GGA-PBE run on rock-salt hafnium nitride finished: volume per atom = 11.7 Å³/atom; vs measured: volume 11.53 Å³/atom (diffraction)
PET-OMat-S (machine-learned potential) run on molybdenum in Im-3m, No. 229, initial structure: Fmmm finished: volume per atom = 15.8 Å³/atom; vs measured: volume 15.57 Å³/atom (diffraction)